When Ni2GaO4 (space group Imma) (double counting: following, bands: r2scan, kelvin: 600, wavelength: 5000) is calculated with r2SCAN+DMFT at 600 K with no U on the anions, paramagnetic, from the conductivity under 0.5 eV, the plasma energy of the conductivity under 0.5 eV by DMFT is 1.74 eV.
When monoclinic Ca4LaBiTa2O12 (space group P21) is calculated with r2SCAN, the density is 6.50 g/cm³, the energy above competing phases is 14 meV/atom and the cohesive energy is 6.36 eV/atom.
When orthorhombic Ni3Ga2Al (space group P212121) is calculated with r2SCAN, the energy of formation is -0.47 eV per atom.
We ran r2SCAN+rVV10 on the (001) face of orthorhombic GeTe (space group Pnma) and found that its surface energy is 0.34 J/m².
When triclinic MnTiSiO5 (space group P-1) is calculated with r2SCAN+U, the largest atomic moment is 4.13 μB, the magnetisation is 0.00 T and the lead of parallel spins over the best other order is -0.9 meV per magnetic atom.
When monoclinic CdZn3Sb8O16 (space group P2) is calculated with r2SCAN+rVV10, the volume is 15.6 Å³ per atom.
We ran r2SCAN on Mo2Ga2C (space group P63/mmc) and found that its shear modulus is 94 GPa and its Young's modulus is 237 GPa.
When orthorhombic HfTi2O6 (space group Pbcn) is calculated with r2SCAN, the shear modulus is 79 GPa and the Young's modulus is 205 GPa.
We ran HSE06 on BeB7As7Te (space group Pmm2) and found that its energy of formation is -0.05 eV per atom.
We ran r2SCAN on the (110) face of cubic ScFe (space group Pm-3m) and found that its work function is 3.65 eV.
We ran r2SCAN on monoclinic B2S3 (space group Cc) and found that its volume is 14.3 Å³ per atom. Experimentally, B2S3 (P21/c) has a volume of 20.04 Å³/atom (diffraction).
When trigonal Li4CuZn2Ge2C6 (space group P-3m1) is calculated with r2SCAN, the density is 3.74 g/cm³, the cohesive energy is 4.58 eV/atom and the states at Fermi level is 0.147 per eV per atom.
We ran r2SCAN on tetragonal RuIr2O6 (space group P42/mnm) and found that its bulk modulus is 284 GPa.
We ran HSE06 on triclinic Ag(C3H4N2)2(BF4) (space group P-1) and found that its calculated band gap is 4.83 eV.
When trigonal Hf3ZrO (space group P3m1) is calculated with PBEsol, the density is 11.84 g/cm³, the energy above competing phases is 151 meV/atom and the states at Fermi level is 0.72 per eV per atom.
When ZnGeSi2C2N2 (space group P-4m2) (temperature: 300) is calculated with Boltzmann equation in PET-MAD, on a structure that the potential relaxed and DFT didn't, the mean lattice thermal conductivity at 300 K by the Boltzmann equation in a learned potential is 83.03 W/(m K), the lattice thermal conductivity in its best direction at 300 K by the Boltzmann equation in a learned potential is 101.39 W/(m K), the lattice thermal conductivity in its worst direction at 300 K by the Boltzmann equation in a learned potential is 46.32 W/(m K), the ratio of the best direction's lattice thermal conductivity to the worst's at 300 K by the Boltzmann equation in a learned potential is 2.19, the mean lattice thermal conductivity with one isotope of each element at 300 K by the Boltzmann equation in a learned potential is 100.20 W/(m K) and the mean width of the phonons, as a share of their frequency, at 300 K by the Boltzmann equation in a learned potential is 0.34 %.
When MgSn3Sb3As (space group Pm-3m) is calculated with r2SCAN, the energy of formation is -0.01 eV per atom.
When triclinic Sc7Ti4N12 (space group P-1) is calculated with r2SCAN, the lowest plasma frequency of any direction is 1.88 eV, the highest plasma frequency of any direction is 2.91 eV, the plasma frequency along a is 2.89 eV, the plasma frequency along b is 2.22 eV, the plasma frequency along c is 2.23 eV and the root-mean-square Fermi velocity is 4.72 10⁵ m/s.
We ran r2SCAN on the (01-12) face of rhombohedral Cs3Mo2N5 (space group R-3c) (remark: may be polar) and found that its surface energy is 0.69 J/m².
When monoclinic SrTeO3 (space group C2/m) is calculated with HSE06, the calculated band gap is 4.14 eV.
When the (010) face of monoclinic Cs2Bi2V2MoO12 (space group Cc) is calculated with r2SCAN, the surface energy is 0.28 J/m².
We ran r2SCAN with the gap of HSE06, with independent particles on trigonal Nd2Cd6O9 (space group P-31m) and found that its film's extinction coefficient k at 193 nm is 0.51 and its film's refractive index n at 193 nm is 2.15.
We ran HSE06 on monoclinic GdBiFe2O6 (space group P21/m) and found that its calculated least direct gap is 3.26 eV and its calculated band gap with spin-orbit coupling is 3.14 eV. In the lab, GdBiFe2O6 (alloy, Pnma) shows a band gap of 1.8 eV (UV-vis absorption).
We ran PBEsol on monoclinic ScHfB4 (space group C2/m) and found that its shear modulus is 234 GPa and its Young's modulus is 525 GPa.